With optB88-vdW, we obtain for a (100)-oriented orthorhombic CaCu₂GaGe surface (space group #44) (12.0 Å film) a calculated bandgap energy of 0.0 eV.

Calculations on Sn2HgO2Cl2 (space group C2/m) with DFT (LDA) yield a calculated bandgap energy of 1.8 eV.

Calculations on monoclinic Zr₃Ga₃Al (space group #12) with hybrid DFT (HSE06) yield a calculated bandgap energy of 0.0 eV.

With hybrid DFT (HSE06), we obtain for a (100)-oriented orthorhombic BaMgAuGa₂ surface (space group #44) (8.9 Å film) a calculated bandgap energy of 0.0 eV.

Calculations on rhombohedral CoRu₃GeSi₃ (space group #146) with HISS yield a calculated bandgap energy of 0.0 eV.

With HISS, we obtain for the (112̄0) surface of rhombohedral rubidium hexafluorobismuthate (RbBiF₆) (space group #148) (15.7 Å film) a calculated bandgap energy of 6.3 eV.

Calculations on the (100) surface of Pb2CdS3 (space group Immm) (4.0 Å film) with TPSS yield a calculated bandgap energy of 2.0 eV.

With r²SCAN+SOC, we obtain for tetragonal HfNb₂CN₂ (space group #107) a calculated bandgap energy of 0.0 eV.

Calculations on a (010)-oriented monoclinic Y₂Cu₂Ga surface (space group #15) (5.4 Å film) with r²SCAN+SOC yield a calculated bandgap energy of 0.0 eV.

With hybrid DFT (HSE06), we obtain for hexagonal MgCdCu₃Ga (space group #186) a calculated bandgap energy of 0.0 eV.

Calculations on the (110) surface of TiNb (space group Pm-3m) (18.2 Å film) with hybrid DFT (HSE06) yield a calculated bandgap energy of 0.0 eV.

Calculations on monoclinic ordered In₀.₅Ga₀.₅P (space group #8) with GW (G0W0@HSE06) yield a calculated bandgap energy of 1.9 eV. As measured, In0.5Ga0.5P (alloy, F-43m) has a band gap of 1.9 eV (298 K, direct, random alloy (disordered Ga/In)).

Calculations on a (110)-oriented orthorhombic Bi₂OSF₂ surface (space group #26) (10.3 Å film) with DFT (LDA) yield a calculated bandgap energy of 2.2 eV.

With hybrid DFT (HSE06), we obtain for the (010) surface of HfZr3N2 (space group Amm2) (15.2 Å film) a calculated bandgap energy of 0.0 eV.

With evGW0@r²SCAN, we obtain for triclinic ordered MgAs₀.₅P₃.₅ (space group #1) a calculated bandgap energy of 1.2 eV.

With HSE06+D3(BJ), we obtain for orthorhombic RuAgAuO₅ (space group #44) a calculated bandgap energy of 1.7 eV.

Calculations on a (100)-oriented orthorhombic FePtCu surface (space group #44) (5.4 Å film) with hybrid DFT (HSE06) yield a calculated bandgap energy of 0.0 eV.

Calculations on a (100)-oriented monoclinic ordered Cd₀.₄Zn₀.₆S₀.₂Se₀.₈ surface (space group #5) (18.2 Å film) with r²SCAN+D4 yield a calculated bandgap energy of 1.2 eV.

Calculations on a (110)-oriented tetragonal Pd₅AgZn₄ surface (space group #123) (8.2 Å film) with r²SCAN+rVV10 yield a calculated bandgap energy of 0.0 eV.

With hybrid DFT (HSE06), we obtain for the (010) surface of W2MoVO8 (space group Cmm2) (6.8 Å film) a calculated bandgap energy of 0.3 eV.

Calculations on a (010)-oriented monoclinic ordered PbSe₀.₅Te₀.₅ surface (space group #12) (17.8 Å film) with DFT (r2SCAN) yield a calculated bandgap energy of 1.1 eV. As measured, bulk PbSe0.5Te0.5 (alloy, Fm-3m) has a band gap of 0.3 eV (300 K, optical gap).

With hybrid DFT (HSE06), we obtain for a (110)-oriented cubic TaMo₃ surface (space group #225) (13.4 Å film) a calculated bandgap energy of 0.0 eV.

With r²SCAN+D3(BJ), we obtain for a free-standing 2D crystal of rhombohedral Te₂As₂S (space group #166) (3 layers) a calculated bandgap energy of 0.9 eV.

Calculations on monoclinic Na₂LaSbS₄ (space group #10) with DFT (r2SCAN) yield a calculated bandgap energy of 1.6 eV.

Calculations on a free-standing 2D crystal of monoclinic USbAsO₆ (space group #8) (2 layers) with HISS yield a calculated bandgap energy of 3.5 eV.

With DFT (r2SCAN), we obtain for hexagonal Ba₃AlN₃ (space group #176) a calculated bandgap energy of 0.6 eV.

With DFT (r2SCAN), we obtain for a (001)-oriented monoclinic ScCuSSe surface (space group #12) (11.7 Å film) a calculated bandgap energy of 1.2 eV.

With hybrid DFT (HSE06), we obtain for a (110)-oriented monoclinic Mg₃ZnIn surface (space group #12) (8.1 Å film) a calculated bandgap energy of 0.0 eV.

Calculations on orthorhombic GaB₂P₃ (space group #44) with hybrid DFT (HSE06) yield a calculated bandgap energy of 1.2 eV.

Calculations on the (100) surface of orthorhombic manganese monoboride (MnB) (space group #63) (8.7 Å film) with hybrid DFT (HSE06) yield a calculated bandgap energy of 0.0 eV. As measured, bulk MnB (Pnma) has a band gap of 0 eV (a metal, no gap).

Calculations on a (110) film of Ni2AgSi (about 8 Å thick (on the ordered crystal's own axes), with Zn for the outermost Ag) with hybrid DFT (HSE06) yield a calculated bandgap energy of 0.0 eV.

Calculations on the (100) surface of NiTi (space group Pnma) (10.2 Å film) with v2-sregTM yield a calculated bandgap energy of 0.0 eV. Measurements on bulk NiTi (austenite, Pm-3m) find a band gap of 0 eV (metallic, no gap).